TiAg (P4/nmm): calculated and measured properties

### Lattice constant c
| source | value | notes |
|---|---|---|
| DFT (LDA) | 7.937 Å | calculated |
| DFT-PBEsol | 6.292 Å | calculated |
| lab | 8.14 Å | B11 |
| lab | 8.12 Å | γCuTi type (B11) |
| lab | 8.15 Å | γCuTi type (B11), converted to the accepted unit cell |

### Melting point
| source | value | notes |
|---|---|---|
| DFT-PBEsol | 1299 K | calculated |
| lab | 1020 °C, or 1293 K | γTiCu type, incongruent, peritectic |

### Formation energy
| source | value | notes |
|---|---|---|
| rev-vdW-DF2 | -0.045 eV/atom | calculated |
| SevenNet-l3i5 (machine-learned potential) | -0.093 eV/atom | calculated |
| DFT-PBE | -0.043 eV/atom | calculated |
| PET-OMat-S (machine-learned potential) | -0.048 eV/atom | calculated |
| DFT-r2SCAN | -0.039 eV/atom | calculated |
| DFT-PBEsol | -0.076 eV/atom | calculated |
| DFT (LDA) | -0.093 eV/atom | calculated |
| AM05 | -0.084 eV/atom | calculated |
| lab | -3.199 kJ/mol, or -0.01658 eV/atom | formation enthalpy, powder, direct synthesis calorimetry |

### Lattice constant a
| source | value | notes |
|---|---|---|
| DFT (LDA) | 2.841 Å | calculated |
| DFT-PBEsol | 3.227 Å | calculated |
| lab | 4.11 Å | tP4 |
| lab | 2.903 Å | - |